Simulation summary

According to DFT-HSE06, Rb3Sc3Te2Se4 (P-3m1, #164) has a calculated E_g (direct) of 1.64 eV and a calculated fundamental gap including spin–orbit effects of 0.67 eV.

At the DFT-HSE06 level, AuIn15O24 (C2, #5) shows a calculated E_g (direct) of 2.24 eV, a calculated fundamental gap including spin–orbit effects of 2.15 eV, a mass density of 7.30 g/cm³ and an E_compound − E_competing phases of 20 meV atom⁻¹.

As measured, BAs (F-43m) has a smallest direct gap of 4.12 eV (298 K, ellipsometry). As measured, BAs (cubic (zinc blende), F-43m) has a band gap of 1.82 eV (single crystal, 300 K, UV-visible absorption). At the DFT-HSE06 level, BAs (P63mc, #186) shows a calculated E_g (direct) of 3.24 eV and a calculated fundamental gap including spin–orbit effects of 1.84 eV.

At the DFT-HSE06 level, BaLaScO4 (Pnma, #62) shows a calculated E_g (direct) of 4.78 eV, a calculated fundamental gap including spin–orbit effects of 4.76 eV, a mass density of 5.95 g/cm³ and an E_compound − E_competing phases of 27 meV atom⁻¹.

At the DFT-HSE06 level, Na2SnGeP2 (Pm, #6) shows a calculated E_g (direct) of 1.73 eV.

Experiment gives La3NbO7 (phase not stated) a band gap of 3.9 eV (powder). At the DFT-HSE06 level, La3NbO7 (Pnma, #62) shows a calculated E_g (direct) of 4.48 eV and a calculated fundamental gap including spin–orbit effects of 4.47 eV.

According to HSE06+D3, CsMg2BiTe (Pnma, #62) has a calculated E_g (direct) of 1.41 eV, a calculated fundamental gap including spin–orbit effects of 1.00 eV, a mass density of 5.17 g/cm³ and an E_compound − E_competing phases of 6 meV atom⁻¹.

At the DFT-HSE06 level, Y2AuAlO5 (P-6m2, #187) shows a calculated E_g (direct) of 3.94 eV.